Simulation summary

CHGNet 0.3.0 (machine-learned potential) predicts that Al4NP2As in R3m, #160 (at 6 gigapascals) (remark: doubtful: it relaxed to a cell whose proportions differ from the given one's by over 8%; without LO-TO splitting) has a highest phonon wavenumber at q = 0 (without LO–TO splitting) of 537 1/cm.
r²SCAN predicts that ZrTi3N2 in Imma, #74 (at 2 gigapascals) (remark: without LO-TO splitting) has a highest phonon wavenumber at q = 0 (without LO–TO splitting) of 634 1/cm.
In the lab, unstrained Ga4Se3S (alloy, P-6m2) shows a highest zone-centre phonon of 324.9 cm⁻¹ (300 K, Raman scattering). HSE06+D3(BJ) gives Ga4Se3S in P63mc, #186 (under biaxial strain of -1.2% in the (0001) plane) (remark: without LO-TO splitting) a highest phonon wavenumber at q = 0 (without LO–TO splitting) of 352 1/cm.
r²SCAN gives ZnYSn2 in I4/mmm (remark: without LO-TO splitting) a highest phonon wavenumber at q = 0 (without LO–TO splitting) of 178 1/cm.
GFN1-xTB (tight binding) predicts that SnGe4Si in Imm2, #44 (at 4.5 gigapascals) (remark: without LO-TO splitting) has a highest phonon wavenumber at q = 0 (without LO–TO splitting) of 373 1/cm.
SevenNet-0 (machine-learned potential) gives InGa2AlSb2As2 in Cm (-1% uniaxial strain along [001]) (remark: without LO-TO splitting) a highest phonon wavenumber at q = 0 (without LO–TO splitting) of 299 1/cm.
HSE gives MgNbAl4 in F-43m, #216 (remark: without LO-TO splitting) a highest phonon wavenumber at q = 0 (without LO–TO splitting) of 528 1/cm.
PET-OMat-S (machine-learned potential) gives SrHfN2 in P4/nmm, #129 (remark: without LO-TO splitting) a highest phonon wavenumber at q = 0 (without LO–TO splitting) of 723 1/cm.
HSE gives Y2Pd4AlGa3 in Amm2, #38 (remark: without LO-TO splitting) a highest phonon wavenumber at q = 0 (without LO–TO splitting) of 323 1/cm.
GGA-PBEsol gives Ta3As in Pm-3n (remark: without LO-TO splitting) a highest phonon wavenumber at q = 0 (without LO–TO splitting) of 239 1/cm.
PET-OMat-S (machine-learned potential) predicts that ScW2B6 in P6/mmm, #191 (remark: without LO-TO splitting) has a highest phonon wavenumber at q = 0 (without LO–TO splitting) of 842 1/cm.
HSE predicts that Sc4Sb3S in Cmmm, #65 (remark: without LO-TO splitting) has a highest phonon wavenumber at q = 0 (without LO–TO splitting) of 269 1/cm.